Computed values

DFT (r2SCAN) gives rutile-type FeF2 a largest spin moment on one atom of 3.683 μB. In the lab, it shows an ordered moment of 3.93 μB (rutile, single crystal, for Fe, high-energy nonresonant magnetic x-ray diffraction). DFT-PBE predicts that NdOCl in Cmme (+2% uniaxial strain along [100], other dimensions held) has a largest spin moment on one atom of 2.828 μB, an energy relative to the unstrained cell of 2.935 meV/atom and a uniaxial stress, positive in tension of 2.805 GPa. DFT (r2SCAN) gives cubic Al4 Fe1 Hg1 Se8 in F-43m, #216 a largest spin moment on one atom of 3.422 μB. PBE0 gives ilmenite-type SnMnO3 a largest spin moment on one atom of 4.563 μB. hybrid DFT (HSE06) predicts that cubic La1 O3 V1 in Pm-3m, #221 (remark: doubtful) has a largest spin moment on one atom of 1.407 μB. As measured, La1 O3 V1 (distorted perovskite) has an ordered moment of 1.3 μB (for V, 4.2 K, neutron diffraction). PBE+U predicts that orthorhombic Cd1 Fe1 Nb2 O7 in Ima2, #46 has a largest spin moment on one atom of 3.760 μB. PBE+D3(BJ) predicts that Mo3ReS4Se4 in P-6m2 (+2% biaxial strain in the (0001) plane) (remark: doubtful) has a largest spin moment on one atom of 0.165 μB. rev-vdW-DF2 gives tolbachite (CuCl2) in C2/m, #12 (under +3% shear between [100] and [010]) a largest spin moment on one atom of 0.475 μB, an energy relative to the unstrained cell of 0.639 meV/atom and a shear stress of 0.294 GPa. Experiment gives unstrained CuCl2 (monoclinic layered, C2/m) an ordered moment of 0.5 μB (for Cu, 2 K, neutron powder diffraction). DFT-PBEsol gives monoclinic F8 Mn1 Ni3 in P2/m, #10 (ε_biax = -0.8% in the (001) plane) a largest spin moment on one atom of 4.398 μB, an energy relative to the unstrained cell of 0.654 meV/atom and a mean in-plane stress, positive in tension of -0.904 GPa. PBE+U gives orthorhombic Cr2 Ge1 O5 in Cmc21, #36 a largest spin moment on one atom of 2.980 μB. PBE+U predicts that orthorhombic Lu3 O16 Sc1 V4 in C222, #21 has a largest spin moment on one atom of 0.000 μB. DFT-PBE gives orthorhombic Ni1 Pd1 in Pmmn, #59 (AFM stacking of FM (010) layers) a largest spin moment on one atom of 0.377 μB and an energy relative to the ferromagnetic start of 85.56 meV per Ni atom. hybrid DFT (HSE06) gives orthorhombic O8 Ti2 V1 W1 in Cmmm, #65 (remark: not the ground state) a largest spin moment on one atom of 2.028 μB. DFT (r2SCAN) predicts that monoclinic I1 Mn2 P1 in Cm, #8 has a largest spin moment on one atom of 4.013 μB. DFT (r2SCAN) predicts that Na4AuNiO5 in Cmcm has a largest spin moment on one atom of 1.880 μB. DFT-PBE predicts that CaFeOS in Cmc21 (-1.5% biaxial strain in the (001) plane) has a largest spin moment on one atom of 2.985 μB, an energy relative to the unstrained cell of 2.828 meV/atom and a mean in-plane stress, positive in tension of -1.726 GPa.